Computed values

We ran PBE on Pt₂Ge (P6₃/mmc) and found that its atomic volume is 15.9 Å³ per atom.

We ran LDA on ordered ZnSe₀.₄Te₀.₆ (I-4m2) and found that its atomic volume is 25.5 Å³ per atom.

When GaAl₂P₃ (Cc) (ε_biax = +3.6% in the (010) plane) is calculated with PET-MAD-S 1.6+D3(BJ) (machine-learned potential), the atomic volume is 21.2 Å³ per atom.

We ran PET-OMat-S (machine-learned potential) on Pt₅Ni₃Si₈ (Pm) (P = 4.5 GPa) and found that its atomic volume is 13.8 Å³ per atom.

When SrCaHf₂O₆ (P4/mmm) is calculated with PBE, the atomic volume is 14.1 Å³ per atom.

When ordered Ta₀.₂₅Nb₀.₇₅O₂ (Pmmm) (ε_biax = +1.5% in the (001) plane) is calculated with r²SCAN, the atomic volume is 12.1 Å³ per atom.

When Y₂Co₃Ga₉ (Cmcm) is calculated with PBE, the atomic volume is 15.9 Å³ per atom.

We ran PET-MAD-S 1.6 (machine-learned potential) on Ga₂NP (P3m1) and found that its atomic volume is 15.6 Å³ per atom.

We ran r2SCAN+D3(BJ) on Cu₂InAlO₄ (P-3m1) (ε_biax = +2% in the (10-10) plane) and found that its atomic volume is 11.9 Å³ per atom.

When Pb₂Sn₂Se₃S (I4/mmm) (P = 1.5 GPa) is calculated with PBE, the atomic volume is 27.5 Å³ per atom.

We ran PBEsol on YSc2N3 (I4/mmm) and found that its atomic volume is 12.3 Å³ per atom.

We ran PET-OMat-S (machine-learned potential) on wurtzite mercury selenide and found that its atomic volume is 30.9 Å³ per atom. When HgSe (F-43m) is measured, the volume is 28.15 Å³/atom (diffraction).

When AlB2-type scandium diboride (P6/mmm) (P = 3 GPa) is calculated with MACE-MPA-0 (machine-learned potential), the atomic volume is 9.9 Å³ per atom. As measured, ScB2 (P6/mmm) at ambient pressure has a volume of 10.08 Å³/atom (diffraction).

We ran optB88-vdW on IrCuAl₆ (P-6m2) and found that its atomic volume is 15.7 Å³ per atom.

We ran MACE-MPA-0 (machine-learned potential) on AlPO4 (P21) (-1.5% biaxial strain in the (010) plane) and found that its atomic volume is 15.9 Å³ per atom. When unstrained AlPO4 (P3121) is measured, the volume is 12.86 Å³/atom (diffraction).

When vanadium pentasulfide (Cmmm) (Cmmm starting structure) is calculated with PBE, the atomic volume is 22.1 Å³ per atom.